Simulation summary

Compound, Symmetry, Case, Functional, Remark, Result, experiment
Zn3O2S, Imm2, under 6 GPa pressure, DFT (PBE), doubtful, m_h* (harmonic average over directions) 0.342 m0, -
NiAgCu2In2, P-6m2, under 1.5 GPa pressure, DFT (PBEsol), -, "near-Fermi-level density of states (DOS, window half-width ≈ 0.2 eV) 0.325 states/eV per atom", -
NbBr4, C2/m, +1.5% biaxial strain in the (100) plane, r²SCAN+D3(BJ), -, cell length a 12.39 Å; b lattice parameter 7.270 Å; cell length c 8.800 Å; ρ 4.683 g/cm^3; mean distance to the closest neighbouring atom 2.536 Å; minimum first-shell distance around Br 2.466 Å, "NbBr4 (C2/m): b = 7.182 Å (298 K, powder X-ray diffraction, on the paper's own axes); unstrained NbBr4 (orthorhombic): density 4.65 g/cm³"
germanium, -, -, PET-OMAD-S (machine-learned potential), -, G_VRH 39.44 GPa; Young's modulus E in the Hill approximation 97.97 GPa; c11 101.6 GPa; c12 44.11 GPa; c44 48.73 GPa; ν_H 0.242, "shear modulus 54.8 GPa, Young's modulus 128 GPa, C11 128.4 GPa (single crystal), C12 48 GPa (single crystal, 300 K), C44 67 GPa (single crystal, 293 K, ultrasonic), Poisson's ratio 0.28"
C15 TiCo2, Fd-3m, +3% strain applied along the [001] axis, DFT (PBEsol), -, cell volume per atom 12 Å3/atom, unstrained TiCo2 (Fd-3m): volume 12.55 Å³/atom (diffraction)
NbSSe, P-6m2, -3% strain applied along the [0001] axis, PBE+D3(BJ), -, mean lateral strain ε_lat 0.229 %, -
BaNaAgSnSe4, C2, under 4 GPa pressure, DFT (PBEsol), -, calculated VBM–CBM gap 0.6 eV, -
InCu, P4/mmm, -, WC, -, "near-Fermi-level density of states (DOS, window half-width ≈ 0.2 eV) 0.357 states/eV per atom", -